Calculated properties

crystal; symmetry; system; theory; atomic volume [A^3/atom]; lab value
SrHfPd2Al; I-4m2; -; GGA-PBEsol; 21.2; -
Al2CO; P-4m2; -; DFT-LDA; 10.9; -
Sr2Ni2Si5Ge; Amm2; pressure: 2 GPa; r2SCAN meta-GGA; 17.0; -
PtZnC4N4; P42/mcm; -; PET-OMAD-S+D3(BJ) (machine-learned potential); 18.6; -
BeHgGeS4; I-4; -; HSE06 hybrid DFT; 21.1; -
CsRbSn2O3; R-3m; pressure: 3 GPa; GGA-PBEsol; 22.1; -
AgHgAlTe3; Cm; -; PBEsol+U; 31.5; -
Li2RuBr6; R-3; -; r2SCAN+rVV10; 24.5; -
Ir2GaAl; P4/mmm; -; MACE-MPA-0 (machine-learned potential); 13.9; -
BaSrPt2Ga2Sn4; Amm2; -; r2SCAN+rVV10; 24.3; -
orthorhombic BaTiO3; -; -; GGA-PBEsol; 12.7; volume 12.87 Å³/atom (diffraction)
Sc3Ru2Ni; P4/mmm; -; GGA-PBEsol; 15.7; -
Nb2Pd; I4/mcm; -; PET-OMat-S (machine-learned potential); 17.7; -
Mg2Al2Se3Te2; P-3m1; -; rVV10; 27.0; -
Ti2CuAl; P4/mmm; -; HSE03; 15.1; -
Si3Ge7; R3m; +2% biaxial strain parallel to (0001); AM05; 22.9; -
Ba2LuPO6; Fm-3m; -; SevenNet-l3i5+D3(BJ) (machine-learned potential); 12.8; -
BaTaO3; Pm-3m; -; GGA-PBEsol; 13.5; -
InMnVBr6; P312; -; DFT-LDA; 26.7; -
Li3MoO3F3; R3; -; GGA-PBEsol; 10.2; -
La2PtAl3; R-3m; pressure: 1 GPa; r2SCAN+SOC; 20.9; -
Y2LaCu; P4mm; -; DFT-LDA; 25.8; -
Mn2InGa; P4/mmm; -; PET-OMat-S (machine-learned potential); 15.4; -
GeSiO4; Cmmm; -; GAM; 8.9; -